Calculated properties

Formula  Space group  System  expt.  Method  Remark  Result
Mg1 Na3 Se4 Y1  P-43m  -  -  LDA  -  calculated smallest valence-to-conduction band gap at the same k-point 2.085 eV
In3GaS4  -  sheet, -0.5% biaxial strain in its plane  -  r²SCAN  -  calculated smallest valence-to-conduction band gap at the same k-point 2.632 eV
Ba2HfZrO6  P4/mmm  -  -  r²SCAN  -  calculated smallest valence-to-conduction band gap at the same k-point 4.074 eV
SnGeSi2O8  Imm2  at 10 GPa  -  TPSS  -  calculated smallest valence-to-conduction band gap at the same k-point 3.119 eV
S1 Se1 Sn1  P3m1  -  -  GW (G0W0 from PBE)  -  calculated smallest valence-to-conduction band gap at the same k-point 1.486 eV
Ge2 Nb1 O8 Sc1  I-4  uniaxial [001] strain of +2%  -  HSE03  -  calculated smallest valence-to-conduction band gap at the same k-point 4.282 eV
Co1 F2  P42/mnm  same cell size and shape as MnF2  unstrained Co1 F2 (P42/mnm): ordered moment 2.57 μB (for Co, at a low temperature)  r²SCANh  -  calculated smallest valence-to-conduction band gap at the same k-point 3.903 eV; maximum local spin moment 2.801 μB
Ba3 Hf1 O9 Zr2  Cmmm  under biaxial strain of -1.5% in the (001) plane  -  HSE06@PBE  -  calculated smallest valence-to-conduction band gap at the same k-point 5.332 eV
O5 Ta2  Pmm2  -  O5 Ta2 (Amm2): band gap 4.0 eV (powder, diffuse reflectance)  BLYP  -  calculated smallest valence-to-conduction band gap at the same k-point 2.754 eV
ordered Ge0.75Si0.25  C2/m  -  -  GW (G0W0 from PBE)  doubtful: the step to a band edge, which was taken from another method's bands, may not hold here  calculated smallest valence-to-conduction band gap at the same k-point 1.115 eV
Cu2ZnSnS4  I-42m  -  -  HSE06  -  calculated smallest valence-to-conduction band gap at the same k-point 1.012 eV
Ir2 Nb1 O8 V1  Imm2  -  -  LDA  doubtful: the gap is so narrow that the bands may be crossed or inverted  calculated smallest valence-to-conduction band gap at the same k-point 0.271 eV
In4P2AsSb  P-4m2  +0.75% biaxial strain in the (001) plane  -  HSE06  -  calculated smallest valence-to-conduction band gap at the same k-point 0.416 eV
rock-salt RbCl  Fm-3m  at p = 3 GPa  RbCl (rocksalt, Fm-3m) at ambient pressure: band gap 8.2 eV (80 K, direct, Γ15(3/2)-Γ1 interband threshold, optical absorption)  r²SCAN  -  calculated smallest valence-to-conduction band gap at the same k-point 5.998 eV
Ga2AsCl  Pmn21  +2% biaxial strain in the (001) plane  -  r²SCAN  -  calculated smallest valence-to-conduction band gap at the same k-point 1.116 eV
Mo4 S1 Se6 Te1  Pm  -  -  HSE06@PBE  -  calculated smallest valence-to-conduction band gap at the same k-point 1.414 eV